How well do first-principles methods describe Ta6S (P-1)?

Volume. Calculations give 17.47 Å³/atom with HSE06, 17.47 Å³/atom with r2SCAN, 17.4 Å³/atom with HISS, 17.13 Å³/atom with PBEsol, 17.32 Å³/atom with r²SCAN+rVV10 and 17.69 Å³/atom with SevenNet-l3i5 (machine-learned potential). In the lab it is 17.26 Å³/atom (diffraction).